Benchmark for M'-type GdTaO4

### Volume
| source | value | notes |
|---|---|---|
| expt. | 12.61 Å³/atom | diffraction |
| MACE-MPA-0 (machine-learned potential) | 13.02 Å³/atom | calculated |
| DFT (PBEsol) | 12.46 Å³/atom | calculated |
| PBE+U | 13 Å³/atom | calculated |
| DFT (PBE) | 12.94 Å³/atom | calculated |
| HSE12s | 12.54 Å³/atom | calculated |
| r²SCANh | 12.58 Å³/atom | calculated |
| r²SCAN0 | 12.5 Å³/atom | calculated |
| r²SCAN+rVV10 | 12.49 Å³/atom | calculated |
| r2SCAN meta-GGA | 12.63 Å³/atom | calculated |
| SevenNet-l3i5 (machine-learned potential) | 12.98 Å³/atom | calculated |
| CHGNet 0.3.0 (machine-learned potential) | 13.01 Å³/atom | calculated |
| HSE06 hybrid DFT | 12.66 Å³/atom | calculated |
| PET-OMat-S (machine-learned potential) | 12.97 Å³/atom | calculated |
| SevenNet-0 (machine-learned potential) | 13 Å³/atom | calculated |